DFT results

GGA-PBEsol run on Ti3Al7 [#12] finished: a = 14.46 Å, lattice parameter b = 3.885 Å, length of lattice vector c = 5.616 Å, density ρ = 3.550 g/cc, average nearest-neighbor distance ⟨d_NN⟩ = 2.721 Å, conventional unit cell angle β = 99.65 degrees
GGA-PBEsol run on MgLa2ZrO6 [#148], +0.5% biaxial strain parallel to (0001) finished: electron band mass = 1.98 m₀
PET-MAD-S 1.6 (machine-learned potential) run on Mg6Si2NF [#225] (remark: without LO-TO splitting) finished: highest-frequency Γ mode without LO–TO splitting = 604 cm-1
SevenNet-0 (machine-learned potential) run on AsGaCl6 [R-3] (remark: without LO-TO splitting) finished: highest-frequency Γ mode without LO–TO splitting = 278 cm-1
r²SCAN run on Sr2CoB2O6 [#12] finished: theoretical bandgap = 1.57 eV; vs expt.: band gap 3.5 eV (powder, UV-vis diffuse reflectance)
LDA run on MnRuRhGe [#216], -2% biaxial strain parallel to (001) finished: mean atomic volume = 12.8 Å³ per atom
GW (G0W0@r2SCAN) run on cubic perovskite lead zirconate finished: theoretical minimum direct band gap = 3.118 eV, median energy of optical transitions = 6.624 eV
GGA-PBEsol run on CoFe [#166] finished: net magnetization = 1.96 μ_B/atom; vs expt.: CoFe (Pm-3m): saturation moment per atom 2.42 μB (ordered alloy)
LDA run on CuBS2 [#4], +1.5% [001] uniaxial strain, lateral dimensions fixed finished: theoretical minimum direct band gap = 1.296 eV; vs expt.: unstrained CuBS2 (I-42d): band gap 3.61 eV (powder, UV-Vis diffuse reflectance)
PET-OMat-S (machine-learned potential) run on TiCoNiZn [#216] (remark: without LO-TO splitting) finished: highest-frequency Γ mode without LO–TO splitting = 254 cm-1
r2SCAN+rVV10 run on ordered NiBr0.5Cl1.5 [#2], P-1 ordered phase, 50% dissimilar pairs finished: heat of formation = -0.70 eV/atom
r²SCAN run on barium dititanate (BaTi2O5) [#62], +0.8% [010] uniaxial strain finished: theoretical minimum direct band gap = 3.442 eV
rSCAN run on NbPt [#221] (remark: doubtful: it includes the strain energy of another functional's geometry) finished: total-energy difference E − E_Pmma = 377.1 meV atom⁻¹
r2SCAN+SOC run on Hf4GaO8 [#216], -1.5% biaxial strain parallel to (001) finished: mean atomic volume = 14.8 Å³ per atom
EAM (force field) run on Zr2FeCo [P4/mmm] finished: arithmetic mean of the Voigt and Reuss shear moduli = 49.44 GPa, Hill-averaged Young's modulus = 132.6 GPa, elastic stiffness constant C11 = 168.3 GPa, elastic stiffness constant C12 = 123.8 GPa, elastic stiffness constant C13 = 123.8 GPa, elastic stiffness constant C33 = 168.8 GPa
PBEsol+DMFT run on Y2Mn3CoSi4 [P-4m2] finished: highest long-lived on-site d-electron moment in the paramagnetic (PM) phase = 2.285 μ_B, largest instantaneous d-shell moment m_inst = 2.806 μ_B